Q: What does HSE give for MoTa2W3 [Cmm2]?
A: The calculated energy gap is 0.00 eV.

Task: estimate the MACE-MPA-0 (machine-learned potential) result for pyrochlore Lu2Hf2O7 [Fd-3m].
Answer: enthalpy of formation -3.73 eV per atom

Task: estimate the GW (G0W0@PBEsol) result for TlBiF6 [No. 166].
Answer: calculated lowest direct band-gap energy E_dir 5.234 eV

Task: estimate the BEEF-vdW result for manganese diselenide [No. 164] (using the MnS2 cell parameters).
Answer: net magnetic moment μ 0.89 μB per atom
In the lab, MnSe2 (P-3m1) shows a saturation moment per atom of 1.3 μB (monolayer, film, approximate, MBE-grown on GaSe-seeded GaAs).

Q: What does N12 give for zinc-blende GaSb [F-43m] (+1.2% shear strain between [001] and [110]) (remark: without LO-TO splitting)?
A: The ω_max(Γ) is 219 1/cm.
When GaSb (F-43m) is measured, the highest zone-centre phonon is 226 cm⁻¹ (by Raman scattering, on a bulk sample).

Q: What does r²SCAN give for GaAl3PAs3 [P3m1]?
A: The calculated energy gap is 1.70 eV.

Task: estimate the r2SCAN+D4+SOC result for Ga2Sb2Te5Se [No. 8].
Answer: calculated energy gap 0.64 eV

Q: What does r²SCAN give for Mg4SiGe [R-3m]?
A: The enthalpy of formation is -0.28 eV per atom.

Task: estimate the HSE result for CdRuPdIn [No. 216].
Answer: lowest zone-center optical phonon frequency (negative if imaginary) 149.7 1/cm

Task: estimate the revTPSS result for ScAlRu2 [No. 225].
Answer: enthalpy of formation -0.53 eV per atom

Q: What does mBEEF give for Sc2Ni2GeSi [No. 187] (remark: doubtful: it includes the strain energy of another functional's geometry)?
A: The enthalpy of formation is -0.79 eV per atom.

Task: estimate the GGA-PBEsol result for ordered Mg0.8Cd0.2O [No. 12].
Answer: enthalpy of formation -2.42 eV per atom